{"formula": "Ba₄Zn", "sg": "I4/m, tetragonal", "xc": "PET-OMAD-S (machine-learned potential)", "volume [Å³ per atom]": 46.9}
{"formula": "In₄NP₃", "sg": "Cm, monoclinic", "xc": "PET-OMat-S (machine-learned potential)", "volume [Å³ per atom]": 23.5}
{"formula": "Y2ScInN4", "sg": "Pmmm", "xc": "DFT (PBEsol)", "remark": "without LO-TO splitting", "highest zone-center phonon frequency [cm⁻¹]": 589}
{"formula": "LaBiSc2O6", "sg": "R3", "case": "on the lattice of LaBiAl2O6", "xc": "hybrid DFT (HSE06)", "calculated smallest direct gap [eV]": 3.716}
{"formula": "CoSn", "sg": "Cmcm, orthorhombic", "xc": "HISS", "density of states within about 0.4 eV of the Fermi level [states/eV per atom]": 0.353, "highest zone-centre vibration of the computed cell [cm⁻¹]": 268.9}
{"formula": "L12 ZrAl₃", "sg": "Pm3̄m, cubic", "case": "in the unit cell of ZrPt₃", "xc": "optB88-vdW", "lowest optical phonon at the zone centre (negative if imaginary) [cm⁻¹]": 204.6}
{"formula": "CaNiC", "sg": "P4₂/mmc, tetragonal", "case": "in the unit cell of CaNiN", "xc": "DFT (r2SCAN)", "net magnetic moment [μB per atom]": 0.00}
{"formula": "hexagonal Mg₃BN₃", "case": "biaxial ε∥ = +1.5%, (0001) plane", "xc": "DFT (PBEsol)", "calculated smallest direct gap [eV]": 1.125}
{"formula": "NaAgF₂", "sg": "P6₃/mmc, hexagonal", "xc": "hybrid DFT (HSE06)", "calculated band gap [eV]": 3.41}
{"formula": "AuCuSc2O4", "sg": "P-6m2", "case": "at 4 GPa", "xc": "PET-OMAD-S (machine-learned potential)", "volume [Å³ per atom]": 12.7}
{"formula": "RbMgSbI6", "sg": "P312", "case": "at 2 GPa", "xc": "DFT (PBEsol)", "remark": "without LO-TO splitting", "highest zone-center phonon frequency [cm⁻¹]": 238}
{"formula": "Hf₃Mo₂Pd", "sg": "P4/mmm, tetragonal", "case": "in the unit cell of Nb₃Mo₂Pd", "xc": "r2SCAN-L", "density of states within about 0.2 eV of the Fermi level [states/eV per atom]": 0.886}
{"formula": "Ca₃SiO", "sg": "Imma, orthorhombic", "case": "biaxial ε∥ = -2%, (001) plane", "xc": "DFT (r2SCAN)", "calculated band gap [eV]": 0.19, "experiment": "unstrained Ca3SiO (Imma): band gap 0.87 eV (powder, diffuse reflectance)"}
{"formula": "Rb3CdH5", "sg": "I4/mcm", "case": "+0.8% biaxial strain in the (001) plane", "xc": "DFT (PBEsol)", "remark": "without LO-TO splitting", "highest zone-center phonon frequency [cm⁻¹]": 1432}
{"formula": "B2NP", "sg": "Pmc21", "case": "-2.4% biaxial strain in the (100) plane", "xc": "DFT (PBEsol)", "volume [Å³ per atom]": 8.2}
{"formula": "NbNi₂Ag", "sg": "P4/mmm, tetragonal", "xc": "hybrid DFT (HSE06)", "calculated band gap [eV]": 0.00}